Calculated properties

[r2SCAN meta-GGA] α-BeSO4: mean atomic volume = 11.6 Å^3/atom; vs expt.: volume = 11.59 Å³/atom (diffraction)
[RPBE] Al2GaInO6 (space group R3, #146), uniaxially strained by +1% along [0001]: total energy per atom referenced to zero strain = 0.881 meV atom⁻¹, uniaxial stress (tension positive) = 2.669 GPa
[r2SCAN meta-GGA] Ir2Si (space group P6_3/mmc, #194): density ρ = 16.72 g/cm^3, average nearest-neighbor distance ⟨dNN⟩ = 2.512 Å, length of lattice vector a = 4.164 Å, lattice parameter c = 5.457 Å, first-shell ⟨d⟩ at the Ir site = 2.715 Å; vs expt.: Ir2Si (Pnma): density = 17.066 g/cm³ (X-ray)
[RPBE] ZnMgO2 (space group R3m, #160): mean atomic volume = 12.7 Å^3/atom
[RPBE] W3Nb2C2N3 (space group P-6m2, #187), (0001) in-plane biaxial strain of +2%, no out-of-plane cell relaxation: DOS near EF (about ±0.2 eV) = 0.268 states/eV per atom
[WC] CrMoW2C4 (space group Pmm2, #25), Pmm2-type order, 67% pairs of dissimilar atoms: mean atomic volume = 9.9 Å^3/atom
[DFT (PBE)] calcite-type InBO3 (space group R-3c, #167), -1% isotropic strain within the (0001) plane: total energy per atom referenced to zero strain = 2.029 meV atom⁻¹, average in-plane stress (tensile positive) = -2.985 GPa
[DFT (PBE)] BiCl3 (space group Pm-3m, #221), -2% isotropic strain within the (001) plane: mean atomic volume = 38.6 Å^3/atom; vs expt.: unstrained BiCl3 (Pna21): volume = 27.58 Å³/atom (diffraction)